DFT results

When LiSrSb (#62) is calculated with DFT-r2SCAN, the net magnetic moment μ is 0.0 μB/atom.

When Ti2GeN (#194) is calculated with phonons alone in r²SCAN, at 300 K, the electron λ_mfp (300 K, r2SCAN) is 5.6 nm.

When Ba3Zr2Te2S5 (#139) is calculated with r²SCAN+rVV10, the net magnetic moment μ is 0.0 μB/atom.

When SrLaTl2 (Fm-3m) is calculated with isotropic Eliashberg theory in PBEsol, the isotropic Eliashberg T_c is 2.4 K.

We ran derived from a calculation of masses (PBEsol's bands fitted to HSE06's, with spin-orbit coupling) on ScHSe (#187) and found that its limited conduction-band DOS effective mass from HSE06 is 1.07 m_0.

When AuRhS2 (#166) is calculated with DFT-r2SCAN, the D_calc is 7.96 g cm⁻³, the energy relative to competing phases is -71 meV per atom and the E_coh is 4.20 eV/atom.

When PbPtSe (#152) is calculated with r²SCAN with spin-orbit coupling, the average spin splitting at the Fermi level (r2SCAN) is 108 meV.

We ran DFT-PBEsol on Ca2PdPt2 (#71) and found that its atomic volume is 20 Å³ per atom.

When Ac2MgThO6 (#14) is calculated with DFT-r2SCAN, the calculated E_g is 4.8 eV.

When CsRbAu (#63) is calculated with DFT-PBEsol, the ΔE_f is -0.1 eV/atom.

When Li2Mg2HgCd5 (#38) is calculated with DFT-r2SCAN, the integrated solar absorptance A_sol of an optically flat surface is 22 %, the localised surface plasmon Q factor (−ε_1/ε_2) for 300 nm light is 2.61, the R at 300 nm is 79 %, the light transmittance τ_v of a layer of thickness 10 nm under daylight illumination is 16 %, the polarised reflectance contrast ΔR at 300 nm is 2 points and the intermediate-to-maximum principal plasma frequency ratio is 0.96.

We ran DFT-r2SCAN on normal spinel Mg2SnO4 (#227) and found that its D_calc is 4.88 g cm⁻³, its energy relative to competing phases is 37 meV per atom and its E_coh is 5.05 eV/atom. In the lab, Mg2SnO4 (Fd-3m) shows a density of 4.74 g/cm³.

When Ba3MgTa2O9 (P-3m1) is calculated with the Bethe-Salpeter equation (on r²SCAN's bands), the first bright exciton's total oscillator strength is 1.41 per nm³, the energy of the lowest singlet exciton relative to the lowest triplet is 220.6 meV, the polarization-maximized oscillator strength of the lowest bright excitonic transition is 2.1 per nm³, the lowest singlet exciton binding energy from the Bethe–Salpeter equation is 0.786 eV, the first bright exciton energy above S_1 is 283 meV and the E(first non-dark singlet) − E(S_1) is 118 meV.

We ran DFT-r2SCAN on Sr2Rh5B4 (#69) and found that its ΔE_f is -0.6 eV/atom.

When ZrCrB4 (Cmmm) is calculated with DFT-PBE, the net magnetic moment μ is 0.0 μB/atom.

When 3R-NbS2 (#160) is calculated with DFT-r2SCAN, the ΔE_f is -1.2 eV/atom. In the lab, NbS2 (phase not stated) shows a formation enthalpy of -356 kJ/mol (298.15 K).

When KHf2SbO6 (#160) is calculated with DFT-HSE06, the calculated minimum direct energy gap is 5.28 eV.

We ran r²SCAN+rVV10 on BaMnGe (P4/nmm) and found that its maximum atomic magnetic moment μ_max is 4.06 μ_B, its μ_0M_s is 0.00 T, its abs(P(E_F)) is 0.0 % and its energy advantage of parallel spin alignment over the best alternative arrangement is -223 meV per magnetic atom. In experiments on BaMnGe (P4/nmm), the ordered moment is 3.7 μB (for Mn, by neutron diffraction).

When Tc2B2C (#194) is calculated with DFT-r2SCAN, the atomic volume is 9 Å³ per atom.

When K2Te3 (#71) is calculated with r²SCAN+rVV10 with independent particles and HSE06's gap, the IPA optical dielectric constant is 10.60, the spread in the absorption edge across light polarizations is 1.26 eV and the photovoltaic efficiency limit for an absorber thickness of 500 nm is 19.1 %.

When scheelite-type YAsO4 (I41/a) is calculated with DFT-r2SCAN (remark: without LO-TO splitting), the top zone-centre optical mode is 828 cm-1. In experiments on YAsO4 (I41/amd), the highest zone-centre phonon is 888 cm⁻¹ (powder, Raman).

When La2O3 (#36) is calculated with DFT-r2SCAN, the atomic volume is 17 Å³ per atom. In the lab, La2O3 (Ia-3) shows a volume of 18.62 Å³/atom (diffraction).

When CaCdF4 (#166) (temperature: 300) is calculated with Boltzmann equation in r²SCAN, the directionally averaged lattice thermal conductivity κ_L at room temperature from the r2SCAN phonon BTE is 3.86 W/m·K.

When TlInCl2 (#166) is calculated with r²SCAN+rVV10, the atomic volume is 32 Å³ per atom.